First-principles data

Compound, Symmetry, Case, Theory, Remark, Result, observed
Ti2V3N5, P-6m2, -, SevenNet-l3i5 (machine-learned potential), without LO-TO splitting, top optical phonon 794 cm⁻¹, -
FeSbO4 (iron(III) antimonate), I41md, -, PBEsol, -, energy of formation -1.41 eV per atom, -
C12H10P2Te2, P1, at 4 GPa, LDA, doubtful: the gap is so narrow that the bands may be inverted, mean electron mass 2.14 electron masses, -
InSbSSe2, P3m1, +0.5% uniaxial strain along [11-20], r2SCAN+rVV10, -, calculated band gap 0.60 eV, -
B2 VRu, Pm-3m, -, BEEF-vdW, -, bulk modulus 246 GPa, -
intermetallic Cu2Co2Al7, C2/m, -, BEEF-vdW, -, energy of formation -0.27 eV per atom, -
intermetallic TiRuAl3, P3m1, -, MS-PBEl, -, density of states within about 0.2 eV of the Fermi level 0.440 states/eV per atom, -
ω-titanium, -, -, WC, -, mean Fermi velocity 2.175 10⁵ m/s, -
C4H6N2S2Sn, Pmmn, at 4 GPa, r2SCAN+D3(BJ), -, volume 11.4 Å³ per atom, "C4H6N2S2Sn (Pmmn) at ambient pressure: volume 13.92 Å³/atom (174 K, diffraction)"
intermetallic YSc2Pd3, P4/mmm, under biaxial strain of +1.6% in the (001) plane, PET-MAD-S 1.6 (machine-learned potential), -, volume 19.4 Å³ per atom, -
TiIr2Ga, I4/mmm, "-3% uniaxial strain along [001], other dimensions held", PBEsol, -, "density of states within about 0.2 eV of the Fermi level 0.243 states/eV per atom; mean Fermi velocity 7.170 10⁵ m/s; energy relative to the unstrained cell 15.55 meV/atom; uniaxial stress, positive in tension -12.23 GPa", -
intermetallic CoCu, P-3m1, at a pressure of 10 GPa, PBEsol, -, change in volume -4.466 %, -
cadmium scandium bismuth oxide Cd2ScBiO6, R3, -, r²SCAN, -, volume 13.1 Å³ per atom, -
ordered Zr0.5Hf0.5WC2, C2/m, -, BLYP, -, volume 11.9 Å³ per atom, -
Ge4Se3Te, Pm, -, HSE06, -, mean electron mass 0.27 electron masses, -
ScTa2In4, I4/mmm, -, PET-MAD-S 1.6 (machine-learned potential), -, lowest optical phonon at the zone centre (negative if imaginary) 69.66 cm⁻¹, -
cerium iron oxide Ce2FeO4, I4/mmm, -, PBEsol+SOC, -, "density of states within about 0.2 eV of the Fermi level 1.500 states/eV per atom; largest spin moment on one atom 2.254 μB; largest orbital moment on one atom, in size 0.296 μB", -
intermetallic Ir3Cu5, P4mm, -, SevenNet-l3i5 (machine-learned potential), -, energy of formation 0.15 eV per atom, -
Ta8Ru3In, P4/mmm, -, r2SCAN+SOC, -, calculated band gap 0.00 eV, -
Heusler FeCo2Ga, -, under biaxial strain of -0.8% in the (001) plane, PBEsol, -, volume 11.1 Å³ per atom, unstrained FeCo2Ga (Fm-3m): volume 11.80 Å³/atom (diffraction)
Ga4AlBN6, R3, -, PBEsol, -, hole mass (harmonic mean over directions) 0.667 m_e; shear modulus (Hill average) 125.6 GPa; Young's modulus (Hill average) 313.9 GPa; elastic constant C11 391.6 GPa; elastic constant C12 138.4 GPa, -
tin germanide SnGe5, P21/m, -, r²SCAN, -, volume 24.8 Å³ per atom, -
intermetallic Ir3Co4, R3m, -2% [1-100] uniaxial strain, HSEsol, -, net moment 1.21 μB per atom, -
SnPo, F-43m, -, r2SCAN+SOC, -, volume 48.8 Å³ per atom, -
sodium magnesium antimonide NaMgSb, P4/nmm, -2% [110] uniaxial strain, PBEsol, -, volume 26.8 Å³ per atom, unstrained NaMgSb (P4/nmm): volume 27.57 Å³/atom (diffraction)
ordered Sc0.625Ga0.375N, C222, -, HSE06, -, calculated smallest direct gap 2.227 eV; median energy of the optical transitions 6.769 eV, -
α-tantalum hemicarbide, P-3m1, -, TASK, doubtful, mean Fermi velocity 4.996 10⁵ m/s, -
Nb6Mo5Al, Immm, -, LDA, -, density of states within about 0.4 eV of the Fermi level 0.663 states/eV per atom, -
rhombohedral LaNiO3, -, under biaxial strain of +3% in the (0001) plane, SevenNet-0 (machine-learned potential), -, "energy relative to the unstrained cell 13.31 meV/atom; mean in-plane stress, positive in tension 6.200 GPa", -
C14H18Br2At2N2, P-1, +1.5% [100] uniaxial strain, PET-MAD-S 1.6 (machine-learned potential), -, volume 14.1 Å³ per atom, -
C20H8N2S4, P21, at a pressure of 3 GPa, r2SCAN+D3(BJ), without LO-TO splitting, top optical phonon 3287 cm⁻¹, -
intermetallic YCo5, P6/mmm, -2% [11-20] uniaxial strain, PBEsol, -, calculated band gap 0.00 eV, -